OZn, +1.6% axial strain in the [11̄00] direction by MACE-MPA-0 (machine-learned potential) (remark: without LO-TO splitting) => top zone-centre optical mode 499 cm^-1; vs experimental value: unstrained OZn (P63mc): highest zone-centre phonon 551.7 cm⁻¹ (single crystal, 10 K, inelastic neutron scattering)
In4PAs3 (R3m), +3% biaxial strain in the (0001) plane by PBEsol => energy relative to the unstrained structure 17.21 meV/atom, direction-averaged in-plane stress σ_ip (positive for tension) 3.232 GPa
ilmenite CdO₃Sn (R3̄, #148), +3% axial strain in the [0001] direction by LDA => unit cell dimension a 5.410 Å, lattice parameter c 15.23 Å, ρ 7.204 g cm⁻³, avg. NN distance r_NN 2.081 Å, shortest Sn nearest-neighbour distance 2.047 Å, longest Sn–neighbour distance in the first coordination sphere 2.108 Å; vs experimental value: unstrained CdO3Sn (R-3): a = 5.453, c = 14.96 Å; unstrained CdO3Sn (perovskite type, Pnma): density 7.615 g/cm³ (X-ray cell volume)
wurtzite AsB (P6₃mc, #186), (0001) in-plane biaxial strain of -1% by CHGNet 0.3.0 (machine-learned potential) => energy relative to the unstrained structure 2.149 meV/atom, direction-averaged in-plane stress σ_ip (positive for tension) -2.417 GPa
O₂Si (P2₁3, #198) by PET-OMat-S+D3(BJ) (machine-learned potential) => atomic volume 14.5 Å³/atom; vs experimental value: volume 15.29 Å³/atom (diffraction)
Si6Ge5C (Cm) by r2SCAN => atomic volume 19.0 Å³/atom
TiCrO3 (R32), +3% biaxial strain in the (0001) plane by SevenNet-l3i5 (machine-learned potential) => energy relative to the unstrained structure 14.61 meV/atom, direction-averaged in-plane stress σ_ip (positive for tension) 7.284 GPa
LiZnP (F-43m), +2.25% uniaxial strain along [110], other dimensions held by PBE => m_h* (harmonic average over directions) 0.218 m₀, energy relative to the unstrained structure 2.979 meV/atom, uniaxial stress (tension positive) 2.812 GPa